Calculated properties

With r2SCAN, we obtain for Sc3O4 (space group P321) a volume of 12.0 Å³ per atom.

Calculations on Fe3H (space group I4/mmm) with r2SCAN yield a volume of 9.3 Å³ per atom.

Experiment gives GdVO4 (I41/amd) a volume of 13.86 Å³/atom (293 K, diffraction). With r2SCAN, we obtain for GdVO4 (space group I41/amd) a volume of 13.8 Å³ per atom.

With r²SCAN+U, we obtain for Sr5Mn2O9 (space group C2/m) a volume of 13.5 Å³ per atom.

With r²SCAN+rVV10, we obtain for Pb4OSe3 (space group Pm-3m) a volume of 26.7 Å³ per atom.

With r2SCAN, we obtain for YSc4N5 (space group C2/m) a volume of 12.1 Å³ per atom.

With r²SCAN+U, we obtain for MgNiZrO4 (space group P21/c) a volume of 10.9 Å³ per atom.

Calculations on LaAgMgSe3 (space group Cmcm) with r²SCAN+rVV10 yield a volume of 23.1 Å³ per atom.

Calculations on FrBiPo2 (space group R-3m) with r²SCAN+rVV10 yield a volume of 44.0 Å³ per atom.

With r²SCAN+rVV10, we obtain for BiCu3O4 (space group P1) a volume of 13.3 Å³ per atom.

Calculations on AlWO5 (space group Pc) with HSE06+D3 yield a volume of 11.2 Å³ per atom.

Calculations on PdGeSb2S6 (space group P-1) with r²SCAN+rVV10 yield a volume of 25.4 Å³ per atom.

Calculations on Hf3O4 (space group P21) with r2SCAN yield a volume of 12.9 Å³ per atom.

With r²SCAN+rVV10, we obtain for Y2NbS5 (space group P1) a volume of 19.9 Å³ per atom.

Calculations on Hg2SiOF6 (space group Fd-3m) with r2SCAN yield a volume of 12.1 Å³ per atom.

With r2SCAN, we obtain for Nb2PdSn2 (space group Pnma) a volume of 19.8 Å³ per atom.